First-principles data

K2Ca4Si8O21 (P-1) / Slack's formula on r²SCAN's elastic constants / phonon thermal conductivity at T = 300 K (Slack model): 3.4 W/mK
MgCr2O4 (magnesium chromium oxide) (#227) / Slack's formula on r²SCAN+U's elastic constants / phonon thermal conductivity at T = 300 K (Slack model): 7.4 W/mK
Cs2PtC2 (cesium platinum carbide) (#164) / Slack's formula on r²SCAN's elastic constants / phonon thermal conductivity at T = 300 K (Slack model): 0.7 W/mK
MnGa2O4 (Fd-3m) / Slack's formula on r²SCAN+U's elastic constants / phonon thermal conductivity at T = 300 K (Slack model): 5.12 W/mK
CaMg2P2 (P-3m1) / Slack's formula on r²SCAN's elastic constants / phonon thermal conductivity at T = 300 K (Slack model): 27.4 W/mK
ordered Ga0.75Al0.25N (#6) / Slack's formula on r²SCAN's elastic constants / phonon thermal conductivity at T = 300 K (Slack model): 30.7 W/mK
α-Mn3O4 / Slack's formula on r²SCAN+U's elastic constants / phonon thermal conductivity at T = 300 K (Slack model): 3.09 W/mK [lab value: thermal conductivity 7.23 W/(m K) (ceramic, 310.9 K, bulk density 4.21 g/cm3)]
Ti2VO5 (C2/c) / Slack's formula on r²SCAN+U's elastic constants / phonon thermal conductivity at T = 300 K (Slack model): 9.3 W/mK
Ca4HfO6 (R-3c) / Slack's formula on r²SCAN's elastic constants / phonon thermal conductivity at T = 300 K (Slack model): 3.1 W/mK
Ca6TiO8 (calcium titanium oxide) (#225) / Slack's formula on r²SCAN's elastic constants / phonon thermal conductivity at T = 300 K (Slack model): 18.15 W/mK
ZnBe2Te3 (Cc) / Slack's formula on r²SCAN's elastic constants / phonon thermal conductivity at T = 300 K (Slack model): 5.64 W/mK
AgNi2TeO6 (P1) / Slack's formula on r²SCAN+U's elastic constants / phonon thermal conductivity at T = 300 K (Slack model): 3.94 W/mK
K3GaO3 (C2/m) / Slack's formula on r²SCAN's elastic constants / phonon thermal conductivity at T = 300 K (Slack model): 1.18 W/mK
wurtzite-derived Zn2PN3 / Slack's formula on r²SCAN's elastic constants / phonon thermal conductivity at T = 300 K (Slack model): 17.3 W/mK
Ge3Sb4O12 (#220) / Slack's formula on r²SCAN's elastic constants / phonon thermal conductivity at T = 300 K (Slack model): 5.1 W/mK
KAlSb4 (potassium aluminum antimonide) (#62) / Slack's formula on r²SCAN's elastic constants / phonon thermal conductivity at T = 300 K (Slack model): 1.6 W/mK
YInTe2 (R-3m) / Slack's formula on r²SCAN's elastic constants / phonon thermal conductivity at T = 300 K (Slack model): 5.6 W/mK
LiNd6O4(BO3)3F2 (C2/c) / Slack's formula on r²SCAN's elastic constants / phonon thermal conductivity at T = 300 K (Slack model): 2.5 W/mK
Lu2Sn2O7 (Fd-3m) / Slack's formula on r²SCAN's elastic constants / phonon thermal conductivity at T = 300 K (Slack model): 9.8 W/mK
MgBe2Te3 (Cmc21) / Slack's formula on r²SCAN's elastic constants / phonon thermal conductivity at T = 300 K (Slack model): 3.3 W/mK
LiGaO2 (lithium gallium oxide) (#33) / Slack's formula on r²SCAN's elastic constants / phonon thermal conductivity at T = 300 K (Slack model): 5.3 W/mK [lab value: thermal conductivity 17 W/(m K) (single crystal, 295 K, 3-omega)]
CaZnSn2As4 (calcium zinc tin arsenide) (#82) / Slack's formula on r²SCAN+rVV10's elastic constants / phonon thermal conductivity at T = 300 K (Slack model): 0.704 W/mK
Sr3Al3NbSi2O14 (#150) / Slack's formula on r²SCAN's elastic constants / phonon thermal conductivity at T = 300 K (Slack model): 5.2 W/mK
Ca2ZnTe2S (Cmc21) / Slack's formula on r²SCAN's elastic constants / phonon thermal conductivity at T = 300 K (Slack model): 3.8 W/mK